When ZnAlSbO in P4/nmm is calculated with MACE-MPA-0 (machine-learned potential), the lowest zone-center optical phonon frequency (negative if imaginary) is -51.32 cm^-1.
We ran DFT-PBEsol on CoFeB2 in Pmc2_1 and found that its mass density is 7.439 g/cc, its mean nearest-neighbour (NN) spacing is 1.950 Å, its length of lattice vector a is 3.006 Å, its b-axis lattice constant is 3.905 Å, its unit-cell parameter c is 5.188 Å and its ⟨d⟩ from the Fe site to its 7 NNs is 2.106 Å.
When L12 Pd3Ti is calculated with mBEEF, the V/N is 14.6 Å³/atom. Experimentally, it has a volume of 13.94 Å³/atom (diffraction).
When CoBaO2 in Cmme ((010) in-plane biaxial strain of -1.5%) is calculated with DFT-HSE06, the total magnetic moment per atom is 0.00 μB per atom.
When RbGeCl3 in Amm2 is calculated with WC, the electron effective mass m* is 0.23 m0.
When A15 Nb3Si in Pm-3n (+1.6% uniaxial strain along [001]) is calculated with DFT-r2SCAN, the electronic density of states near the Fermi level (within about 0.2 eV) is 1.182 states/eV per atom and the uniaxial tensile stress (negative in compression) is 2.603 GPa.
We ran DFT-HSE06 on ZnPd2NiSc4 in R-3m and found that its lowest zone-center optical phonon frequency (negative if imaginary) is 58.35 cm^-1.
When Heusler Co2FeGe in Fm-3m is calculated with SOGGA, the calculated band gap is 0.00 eV.
We ran DFT-r2SCAN on SnAl8 in I4/mmm and found that its E_form is 0.11 eV/atom.
We ran DD-r2SCANH on Zn3SnHg2S6 in P1 and found that its calculated band gap is 1.66 eV.
When Li4Au3 in Immm is calculated with PET-OMat-S (machine-learned potential), the V/N is 15.3 Å³/atom.
We ran r2SCAN+D3(BJ) on V2CAs2 in R-3m ((0001) in-plane biaxial strain of -1.5%) and found that its (0001) out-of-plane strain is 1.018 %.
When GaTi2C MAX phase in P6_3/mmc (-2.4% uniaxial strain parallel to [0001]) is calculated with PET-OMAD-S (machine-learned potential), the E(ε) − E(0) is 5.447 meV atom⁻¹ and the uniaxial tensile stress (negative in compression) is -5.433 GPa.
When CeAg2N2 in P-3m1 ((0001) in-plane biaxial strain of +2.4%) is calculated with DFT-r2SCAN, the (0001) out-of-plane strain is -3.439 %.
When Mo2Ta3CN4 in P3m1 is calculated with DFT-HSE06 (remark: without LO-TO splitting), the ω_max(Γ) is 734 cm^-1.
When GeSb4Se7 in P-3m1 (+1.5% uniaxial strain parallel to [1-100]) is calculated with SCAN+rVV10, the E(ε) − E(0) is 1.319 meV atom⁻¹ and the uniaxial tensile stress (negative in compression) is 1.134 GPa.
When PuTl3 in Pm-3m is calculated with DFT-r2SCAN, the V/N is 27.0 Å³/atom.
We ran DFT-HSE06 on BeNi2Si in P4/mmm and found that its calculated band gap is 0.00 eV.
We ran MGGAC on NiTeBr in R3m (keeping the RhTeBr lattice) and found that its total magnetic moment per atom is 0.33 μB per atom.
When Al4NiRhRu2 in P4mm is calculated with MACE-MPA-0 (machine-learned potential), the V/N is 13.2 Å³/atom.
We ran HSE06+D3(BJ) on C4H9P7 in P2_1/m and found that its calculated direct gap Eg,dir is 2.244 eV.
We ran DFT-PBEsol on PdRb2F3Cl in Amm2 and found that its mass density is 3.951 g/cc, its mean nearest-neighbour (NN) spacing is 2.269 Å, its length of lattice vector a is 3.796 Å, its b-axis lattice constant is 9.797 Å, its unit-cell parameter c is 8.360 Å and its ⟨d⟩ from the Rb site to its 6 NNs is 2.880 Å.
We ran HSE06+BSE on cristobalite-type GeO2 in P4_12_12 (+1% uniaxial strain parallel to [100]) and found that its binding energy of the lowest zero-momentum exciton is 1.004 eV and its n_BSE(589 nm) is 1.741. Experiment gives unstrained GeO2 (amorphous) a refractive index of 1.607 (at 589 nm).
We ran GLLB-SC on Ga4P3Bi in I-42m and found that its orientationally averaged effective hole mass (harmonic average) is 0.149 m0.